First-principles data

DFT (PBE) run on ordered Sn₀.₅Ge₀.₅S₂, two-dimensional structure, uniaxially strained in-plane by +2%, normal to a shortest lattice vector, remaining dimensions unchanged finished: calculated smallest direct gap = 1.230 eV
HSE06@PBE run on rhombohedral GaAlO₃ (R3, rhombohedral), +3% biaxial strain parallel to (0001) finished: calculated smallest direct gap = 5.089 eV [measured: GaAlO3 (alloy, R-3c): band gap 6.45 eV (film, XPS energy-loss onset)]
revTPSS run on Hf3TiO8 (Pmm2) finished: calculated smallest direct gap = 3.037 eV
HSE06@PBE run on orthorhombic silica (Ima2, orthorhombic), +1.6% biaxial strain in (001), no Poisson relaxation finished: calculated smallest direct gap = 7.465 eV [measured: unstrained SiO2 (P42/mnm): optical gap 8.75 eV (single crystal, 290 K, optical absorption threshold)]
DFT (PBE) run on cubic ordered Sr₀.₅Ca₀.₅HfO₃ (Fm3̄m, cubic) finished: calculated smallest direct gap = 3.757 eV
PBE+D3(BJ) run on monoclinic HfPtS₄ (P2/m, monoclinic), -2.4% biaxial strain parallel to (100) finished: calculated smallest direct gap = 0.830 eV
HSE06@PBE run on RbNaBi2O4 (C2) finished: calculated smallest direct gap = 3.181 eV
PW91 run on trigonal ordered Ga₀.₅Al₀.₅N (P3m1, trigonal) finished: calculated smallest direct gap = 2.901 eV
r2SCAN0 run on tetragonal CsPb₂Cl₅ (I4/mcm, tetragonal), 3 GPa finished: calculated smallest direct gap = 5.894 eV
r2SCAN0 run on B4AsN3 (P-43m) finished: calculated smallest direct gap = 2.440 eV
HSE06@PBE run on Sr2SnHfO6 (Fm-3m) finished: calculated smallest direct gap = 5.484 eV
HSE06@PBE run on orthorhombic HAlO₂ (Pmn2₁, orthorhombic), 2.5 GPa finished: calculated smallest direct gap = 7.713 eV